DFT results

formula, symmetry, theory, a [Å], b [Å], lattice parameter c [Å], lattice angle β [°], experiment
beta-germanium(IV) sulfide, P21/c, r²SCAN+D4, 6.736, 16.153, 11.537, 90.83, "a = 6.695, b = 16.037, c = 11.423 Å (monoclinic layered, single crystal, 300 K, single-crystal X-ray diffraction, on the paper's own axes)"